First-principles data

tetragonal TBCCO-2201 by GGA-PBEsol => density of states within about 0.4 eV of the Fermi level 0.129 states/eV per atom
HfTi5N6 (P-6m2, #187), on the lattice of HfZr5N6 by GGA-PBEsol => density of states within about 0.4 eV of the Fermi level 0.470 states/eV per atom
TaW3Si8 (Pmmm) by GGA-PBEsol => density of states within about 0.4 eV of the Fermi level 0.207 states/eV per atom
manganese gallium nitride (P4/mmm, #123) by GGA-PBEsol (remark: not the ground state; doubtful: the cells may be in different spin or electronic states, so their differences needn't come from the stated change) => density of states within about 0.4 eV of the Fermi level 0.914 states/eV per atom, largest spin moment on one atom 1.515 μB [measured: Mn3GaN (cubic, Pm-3m): ordered moment = 2.34 μB (for Mn, 4.2 K)]
RbVMnO6 (Imma), +2.25% biaxial strain in the (100) plane by r²SCAN => density of states within about 0.4 eV of the Fermi level 0.463 states/eV per atom, spin polarisation near the Fermi level 92.65 %, largest spin moment on one atom 1.514 μB
Ti3Co2Ni2Si5 (Pmm2, #25), +2% biaxial strain in the (001) plane by GGA-PBE => density of states within about 0.4 eV of the Fermi level 0.442 states/eV per atom, energy relative to the unstrained cell 8.764 meV/atom, mean in-plane stress, positive in tension 4.772 GPa
BiRuO3 (P4mm, #99) by GGA-PBE => density of states within about 0.4 eV of the Fermi level 0.545 states/eV per atom
NbTi3O8 (C222, #21) by GGA-PBEsol (remark: doubtful) => density of states within about 0.4 eV of the Fermi level 0.355 states/eV per atom, spin polarisation near the Fermi level 6.15 %
ZrGe (Cmcm) by RPBE => density of states within about 0.4 eV of the Fermi level 0.408 states/eV per atom
Li3Ni3TeO8 (R-3m, #166), -2.4% biaxial strain in the (0001) plane by GGA-PBEsol => density of states within about 0.4 eV of the Fermi level 0.237 states/eV per atom, spin polarisation near the Fermi level 81.00 %, largest spin moment on one atom 1.261 μB, mean in-plane stress, positive in tension -8.105 GPa
Ga3V3N8 (P-6, #174), +2% biaxial strain in the (0001) plane by GGA-PBEsol (remark: doubtful) => density of states within about 0.4 eV of the Fermi level 0.153 states/eV per atom
brunogeierite (GeFe2O4), at 12 GPa by GGA-PBE => density of states within about 0.4 eV of the Fermi level 0.444 states/eV per atom, spin polarisation near the Fermi level -99.18 %, largest spin moment on one atom 3.373 μB [measured: GeFe2O4 (Fd-3m): ordered moment = 4.05 μB (for Fe, the largest amplitude of a modulated moment, at 1.8 K, by neutron diffraction, on a powder)]
HfTi2TaSi8 (Pm, #6), at 8 GPa by WC => density of states within about 0.4 eV of the Fermi level 0.348 states/eV per atom
VW3Si8 (Immm, #71) by PW91 (remark: doubtful: the average over energy may be far from the value at the Fermi level itself, and can even change the other way) => density of states within about 0.4 eV of the Fermi level 0.246 states/eV per atom
Ni5Cu3In4 (P3m1) by AM05 => density of states within about 0.4 eV of the Fermi level 0.544 states/eV per atom
W2Sn2S5Te3 (P3m1, #156), +1% biaxial strain in the (0001) plane, other dimensions held by rev-vdW-DF2 => density of states within about 0.4 eV of the Fermi level 0.262 states/eV per atom, energy relative to the unstrained cell 2.263 meV/atom, mean in-plane stress, positive in tension 1.641 GPa